Computed values

Compound	Symmetry	Case	experiment	Theory	Remark	ω_max(Γ) [cm^-1]
RuIr	P4/mmm	+2.25% biaxial strain in the (001) plane, other dimensions held	-	MACE-MPA-0 (machine-learned potential)	without LO-TO splitting	115
orthorhombic CdGeH3F3	Pmmm	-	-	SevenNet-l3i5 (machine-learned potential)	without LO-TO splitting	1153
trigonal Ba2SrTi3O9	P3m1	-	-	DFT-PBE	without LO-TO splitting	756
cubic RuGa	Pm-3m	same cell size and shape as RuSi	-	PET-OMAD-S (machine-learned potential)	without LO-TO splitting	268
Ba2AlTaO6	P4/mmm	-	-	DFT-PBEsol	without LO-TO splitting	707
tetragonal PdMn	P4/mmm	same cell size and shape as NiMn	-	CHGNet 0.3.0 (machine-learned potential)	without LO-TO splitting	240
tetragonal TiMoN2	P4/mmm	-	-	MACE-MPA-0 (machine-learned potential)	without LO-TO splitting	424
2H-Si0.5Ge0.5	-	uniaxial strain ε = -1% along [1-100]	Si0.5Ge0.5 (diamond-type random alloy, Fd-3m): highest zone-centre phonon 490 cm⁻¹ (film, 300 K, Raman scattering)	DFT-r2SCAN	without LO-TO splitting	417
tetragonal Ca2PbSnO6	I4/m	-	-	PET-OMat-S (machine-learned potential)	without LO-TO splitting	680
zinc blende indium monoarsenide	-	uniaxial strain ε = +2% along [111]	unstrained InAs (zinc blende, F-43m): highest zone-centre phonon 217.3 cm⁻¹ (300 K, Raman)	DFT (LDA)	without LO-TO splitting	213
trigonal Al3As2Sb	P3m1	(0001) biaxial strain, ε = +1%	-	DFT-r2SCAN	without LO-TO splitting	375
hexagonal Ti3P2Se3	P-62m	-	-	PET-OMAD-S (machine-learned potential)	without LO-TO splitting	338